We ran rVV10 on LaCl2Br (space group R-3m) (remark: without LO-TO splitting) and found that its ω_max(Γ) is 257 cm-1.

When SrMg2Ti2O7 (space group Imm2) is calculated with RS-DDH, the calculated minimum direct energy gap is 5.057 eV.

We ran DFT-HSE06 on TaTiSi (tantalum titanium silicide) (space group Cmcm) and found that its average DOS within approximately ±0.2 eV of the Fermi level is 0.555 states/eV per atom.

We ran PET-MAD-S 1.6 (machine-learned potential) on SnTiO3 (space group P21/m) (remark: without LO-TO splitting) and found that its ω_max(Γ) is 764 cm-1. In experiments on SnTiO3 (R-3), the highest zone-centre phonon is 706 cm⁻¹ (powder, 300 K, Raman).

When Ag2AuTlTiO4 (space group P-42m) is calculated with DFT-r2SCAN, the calculated minimum direct energy gap is 1.215 eV.

We ran r²SCAN+D4 on Na2Al2OSe3 (space group C2) and found that its static dielectric constant κ is 9.

When full-Heusler HfPd2Sn is calculated with DFT (LDA), the volume is 17 Å³ per atom.

When CaPb2SnTe4 (calcium lead tin telluride) (space group P2/m) (-1.2% [001] uniaxial strain) is calculated with DFT-PBEsol (remark: without LO-TO splitting), the ω_max(Γ) is 170 cm-1.

We ran DFT-r2SCAN on BaSr2CaSe4 (barium strontium calcium selenide) (space group P2/m) (remark: without LO-TO splitting) and found that its ω_max(Γ) is 187 cm-1.

We ran DFT-r2SCAN on Cs3H2F (space group P-3m1) and found that its hole eff. mass (directional harmonic avg.) is 1.685 m₀.

We ran PET-MAD-S 1.6 (machine-learned potential) on SrAl4S7 (strontium aluminum sulfide) (space group C2/c) (+1% [010] uniaxial strain) and found that its volume is 25 Å³ per atom.

When zinc-blende ZnS (+1% [110] uniaxial strain) is calculated with DFT-PBEsol, the minimum optical phonon frequency ω_min at the Γ point (imaginary modes negative) is 277.5 cm-1, the directionally averaged lattice thermal conductivity κL at 300 K is 40.52 W/(m·K) and the lattice thermal conductivity (κxx + κyy + κzz)/3 at 300 K with one isotope per element is 46.48 W/(m·K). In the lab, unstrained ZnS (F-43m) shows a thermal conductivity of 27 W/(m K) (m-ZnS grade).